NbS (niobium monosulfide) [P3m1], Cd_Nb defect, sublattice concentration 1/18
functional: DFT-PBEsol
N(E) within ~0.4 eV of EF: 0.582 states/eV per atom

Nb6Ru7 [R-3m], (10-11) surface, 4.4 Å film
functional: DFT (r2SCAN)
calculated electronic band gap: 0.00 eV

Hf2FeCu [Fm-3m]
functional: DFT (r2SCAN)
lattice constant a: 6.381 angstrom

Ti4MoNi (110) surface [P4/mmm], 6.6-Å-thick slab
functional: EAM (force field)
E_surf: 1.57 J m⁻²

MgZn3Se4 [I-42m], Hg_Zn defect (site 1 of 2), sublattice concentration 1/12
functional: DFT (r2SCAN)
lattice constant a: 5.761 angstrom
c lattice constant: 11.56 angstrom
avg. dopant–NN distance (4 neighbors): 2.643 angstrom
volume change per atom: 1.616 %

Ba2Pt2InSnGe4 [P4mm]
functional: hybrid DFT (HSE06)
calculated electronic band gap: 0.00 eV

LaH2Cl [R-3m]
functional: HSE06+D3
calculated lowest direct bandgap: 3.538 eV

Pt2NiCu5 [Pbam], Va_Cu[0] defect (site 2 of 3), 32-atom supercell, referenced to the pure elements
functional: rVV10
remark: doubtful: it includes the strain energy of another functional's geometry
energy of formation: 0.83 eV

CaYRh2 [P4/mmm]
functional: PET-OMat-S (machine-learned potential)
lowest ω_opt(Γ) (< 0 if imaginary): 107.1 cm⁻¹

Ba2SiO4 (barium orthosilicate) [P21/m]
functional: DFT (LDA)
remark: doubtful: it includes the strain energy of another functional's geometry
E_form: -3.29 eV/atom
measured: Ba2SiO4 (Pnma): formation enthalpy -2297 kJ/mol (298 K, calorimetry)

LaIr4B4 (001) surface [P42/n], 4.0-Å-thick slab
functional: MS0
N(E) within ~0.2 eV of EF: 0.394 states/eV per atom

Zr2NbIn [P4/mmm]
functional: DFT (r2SCAN)
E_form: -0.23 eV/atom

TlInTiF6 [Cm], (010) surface, 12.1 Å film
functional: HISS
CBM depth below vacuum: 3.35 eV

Cd3Zn3S2Se4 [P3m1], Se_S[0] defect (next to 4 Cd), 48 atoms/cell
functional: hybrid DFT (HSE06)
average outward relaxation of the first-neighbor shell around the defect: 0.079 angstrom
largest host-atom relaxation distance: 0.133 angstrom

Fe5Sn [P-3m1], Sn_Fe[0] defect (next to 8 Fe and 3 Sn), 36 atoms/cell
functional: hybrid DFT (HSE06)
remark: doubtful
total magnetic moment per cell: 79.77 μB

Sr3PdGa3 [P-1], Va_Sr[0] defect (next to 5 Ga and 3 Pd), 28-atom supercell, referenced to the pure elements
functional: DFT-PBEsol
energy of formation: 2.22 eV

MgZn2S2Se [Imm2], Sb_Mg defect, sublattice concentration 1/9
functional: WC
calculated maximum bandgap in the neighbourhood of the Fermi energy: 0.835 eV
calculated E_LUMO − E_HOMO: 0.072 eV

AuGaS2 [Ibam]
functional: HSE06+D3
volume per atom: 22.2 A^3/atom

avogadrite (KBF4) [Pnma]
functional: DFT (r2SCAN)
E_form: -3.25 eV/atom
measured: formation enthalpy -1887 kJ/mol (single crystal, 298 K, reaction calorimetry)

LuCuO2 [R-3m]
functional: MS1
remark: doubtful
hole effective mass (harmonic mean over directions): 2.966 m₀

SrCoSi [P4/nmm], Si_Co[0] defect, 24 atoms/cell
functional: DFT (r2SCAN)
N(E) within ~0.4 eV of EF: 0.592 states/eV per atom

ZnTiO3 (zinc metatitanate) [Cmc21], (010) surface plane, 6.8-Å-thick slab
functional: HISS
calculated electronic band gap: 4.70 eV
measured: bulk ZnTiO3 (R-3): band gap 3.1 eV

InGa7Sb8 [Pmm2], Va_Sb[0] defect (site 2 of 6), 32 atoms/cell
functional: DFT (r2SCAN)
average outward relaxation of the first-neighbor shell around the defect: -0.277 angstrom
largest host-atom relaxation distance: 1.225 angstrom

V6WO12 [R-3], (10-11) surface, 11.2 Å film
functional: hybrid DFT (HSE06)
remark: doubtful
CBM depth below vacuum: 3.62 eV

Al5PSb4 [Imm2]
functional: DFT-PBEsol
calculated maximum bandgap in the neighbourhood of the Fermi energy: 0.673 eV
calculated E_LUMO − E_HOMO: 0.673 eV

Hf3Cr2N5 (110) surface [I4/mmm], 8.8-Å-thick slab
functional: hybrid DFT (HSE06)
calculated electronic band gap: 0.00 eV

orthorhombic perovskite potassium niobium oxide, Sn_Nb defect, sublattice concentration 1/8
functional: DFT (LDA)
remark: doubtful: it includes the strain energy of another functional's geometry
energy of substitution: 6.06 eV

Y2LuScO6 [P-6m2], Va_Y[0] defect, 30-atom supercell, referenced to the pure elements
functional: hybrid DFT (HSE06)
remark: doubtful: it includes the strain energy of another functional's geometry
energy of formation: 14.77 eV

Y2CdGe2 [P4/mbm]
functional: hybrid DFT (HSE06)
N(E) within ~0.4 eV of EF: 0.235 states/eV per atom

Th3P4-type Np3As4
functional: hybrid DFT (HSE06)
N(E) within ~0.4 eV of EF: 0.183 states/eV per atom
spin polarisation of the electronic states near the Fermi level: 50.46 %
largest atomic spin magnetic moment: 3.020 μB
measured: ordered moment 1.74 μB (Th3P4 type, for Np)

Y4ScSe7 [Cm], neutral Y vacancy (site 2 of 4), 36-atom cell
functional: vdW-DF2
N(E) within ~0.4 eV of EF: 0.013 states/eV per atom

CuSeO4 (copper(II) selenate) [C2/c], Ta_Se defect, sublattice concentration 1/6
functional: N12
calculated maximum bandgap in the neighbourhood of the Fermi energy: 1.702 eV
calculated E_LUMO − E_HOMO: 0.000 eV